Computed values

Formula	Space group	System	Theory	Remark	Result	lab value
cubic LiOsSn2O6	Fm-3m, #225	-	MACE-MPA-0 (machine-learned potential)	-	atomic volume 12.6 Å³/atom	-
orthorhombic AuIn3	Immm, #71	-	MACE-MPA-0 (machine-learned potential)	-	modulus of rigidity (Hill average) 5.47 GPa; Young's modulus (Voigt–Reuss–Hill average) 15.73 GPa; Poisson's ratio from the Hill-averaged bulk and shear moduli 0.436; longitudinal sound velocity vl (polycrystalline) 2.335 km s⁻¹; isotropic aggregate VS 0.785 km s⁻¹; Debye temperature derived from elastic moduli 90.58 K	-
tetragonal ZrHfC2	P4/mmm, #123	-	DFT-PBEsol	-	mass density 9.777 g/cc; mean nearest-neighbour distance 2.319 angstrom; a 3.280 angstrom; c-axis lattice parameter 4.638 angstrom; mean distance between the hafnium site and the 6 closest atoms 2.319 angstrom	-
monoclinic Sn4S5Se3	Cm, #8	-	PET-OMAD-S+D3(BJ) (machine-learned potential)	-	lowest optical-branch frequency at the BZ center (negative for an imaginary mode) 37.83 cm^-1	-
platinum diselenide (PtSe2)	-	free-standing 2D crystal, uniaxially strained in-plane by +0.5%, normal to a shortest lattice vector	DFT-PBEsol	-	electron affinity χ 4.38 eV	-
orthorhombic AlBN2	Pmm2, #25	under 1 GPa	HSE06@PBE	-	calculated Eg^dir 3.870 eV	-
Heusler LuCu2In	-	under +1.5% shear between [110] and [001]	PET-MAD-S 1.6 (machine-learned potential)	-	strain-induced change in total energy 0.693 meV per atom; shear stress 0.877 GPa	-
LiBO2	P21/c	-	GLLB-SC	doubtful	harmonic average of the effective mass of holes over crystal directions 2.459 m_e	-
Y4HfZrO10	Amm2	+2.25% biaxial strain in the (100) plane, other dimensions held	SevenNet-0 (machine-learned potential)	-	strain-induced change in total energy 16.03 meV per atom; ⟨σ∥⟩ (tension positive) 6.796 GPa	-
tetragonal CoFeNi2	P4mm, #99	-	MACE-MPA-0 (machine-learned potential)	-	modulus of rigidity (Hill average) 80.18 GPa; Young's modulus (Voigt–Reuss–Hill average) 209.7 GPa; C11 312.0 GPa; C12 69.71 GPa; C13 150.4 GPa; C33 277.1 GPa	-
monoclinic PtCu3	C2/m, #12	(100) in-plane biaxial strain of -0.75%	MEAM (force field)	-	strain-induced change in total energy 1.246 meV per atom; ⟨σ∥⟩ (tension positive) -2.129 GPa	-
monoclinic Pb4SSe2Te	Cm, #8	(100) in-plane biaxial strain of +1.5%, no out-of-plane cell relaxation	DFT-PBEsol	-	calculated band gap 0.34 eV	-
tetragonal Na2TaNbO6	P4/mmm, #123	(001) in-plane biaxial strain of -2%	DFT-PBE	-	atomic volume 12.2 Å³/atom	-
monoclinic HfTiN2	C2/m, #12	-	MACE-MPA-0 (machine-learned potential)	without LO-TO splitting	highest phonon wavenumber at q = 0 (without LO–TO splitting) 588 cm^-1	-
monoclinic WSTe	Cm, #8	-	PBE+D3(BJ)	doubtful	CBM effective mass 0.54 m_e	-
RbMnTe2	I-4m2	+3% biaxial strain in the (001) plane, other dimensions held	DFT-PBEsol	-	electronic density of states near the Fermi level (within about 0.2 eV) 0.462 states/eV per atom; mean Fermi speed 3.573 10⁵ m/s; spin polarization near EF 99.99 %; maximum local spin moment 3.788 μB; ⟨σ∥⟩ (tension positive) 1.461 GPa	-
trigonal platinum(IV) sulfide (PtS2)	P-3m1, #164	-	PBE+D3(BJ)	-	atomic volume 17.3 Å³/atom	volume = 18.26 Å³/atom (diffraction)
monoclinic OsFe3B4	Pm, #6	(001) in-plane biaxial strain of +1%	DFT-PBE	-	a 4.142 angstrom; b-axis length 2.986 angstrom; c-axis lattice parameter 5.608 angstrom; mass density 9.602 g/cc; mean nearest-neighbour distance 1.984 angstrom; shortest Os nearest-neighbour distance 2.195 angstrom	-
monoclinic MnRuP2	P2_1/m, #11	(100) in-plane biaxial strain of -3%	DFT-PBEsol	-	atomic volume 11.7 Å³/atom	-
InBAsBi	R3m	-	RPBE+D3	-	electronic density of states near the Fermi level (within about 0.2 eV) 0.054 states/eV per atom	-
orthorhombic Li2ClBr	Amm2, #38	-	DFT-PBEsol	-	atomic volume 19.5 Å³/atom	-
orthorhombic SnGeSi2O8	Pmmm, #47	-	DFT-PBE	-	a 2.886 angstrom; b-axis length 6.297 angstrom; c-axis lattice parameter 6.374 angstrom; mass density 5.383 g/cc; mean nearest-neighbour distance 1.847 angstrom; shortest Si nearest-neighbour distance 1.759 angstrom	-
W2SSe3	-	free-standing 2D crystal	WC	doubtful	electron affinity χ 3.75 eV	-
cubic Cd4SeS3	Pm-3m, #221	-	DFT-PBE	doubtful	electronic density of states near the Fermi level (within about 0.2 eV) 0.062 states/eV per atom	-